Calculated properties

| compound | symmetry | system | experimental value | theory | remark | result |
|---|---|---|---|---|---|---|
| trigonal potassium hexafluorogermanate | - | +0.75% uniaxial strain along [0001] | unstrained K2GeF6 (P-3m1): highest zone-centre phonon = 630 cm⁻¹ (powder, Raman) | PBEsol | without LO-TO splitting | maximum zone-center phonon frequency (no LO-TO splitting) 582 cm⁻¹ |
| LiCaAgAl | F-43m | at 2.5 GPa | - | r2SCAN | - | DOS near E_F (about ±0.2 eV) 0.503 states/eV per atom; average band velocity magnitude at E_F 5.081 10⁵ m/s |
| Ca3GeS | Pnma | - | - | r2SCAN | - | atomic volume 27.7 Å3/atom |
| iron platinum (FePt) | Pm-3m | - | FePt (CuAuI type, P4/mmm): ordered moment = 2.8 μB (for Fe, 300 K, atomically ordered) | r2SCAN | not the ground state | DOS near E_F (about ±0.2 eV) 1.081 states/eV per atom; average band velocity magnitude at E_F 3.558 10⁵ m/s; spin polarization around the Fermi energy -74.35 %; maximum spin magnetic moment on a single atom 3.280 μB |
| MgZn2Te3 | P3m1 | - | - | r2SCAN | - | atomic volume 30.2 Å3/atom |
| Co3Pd | Imm2 | -1% uniaxial strain along [100] | - | PBEsol | - | a-axis lattice constant 2.543 Å; cell length b 8.209 Å; lattice parameter c 4.410 Å; volumetric mass density 10.22 g/cc; average nearest-neighbor distance 2.482 Å; shortest center-to-vertex distance in the Pd coordination polyhedron 2.511 Å |
| ordered Sn0.2Si0.8C | Cm | - | - | PBEsol | - | formation enthalpy -0.02 eV per atom |
| WSnTe4 | - | 2D slab | - | HSE06 | - | computed VBM–CBM gap 0.00 eV |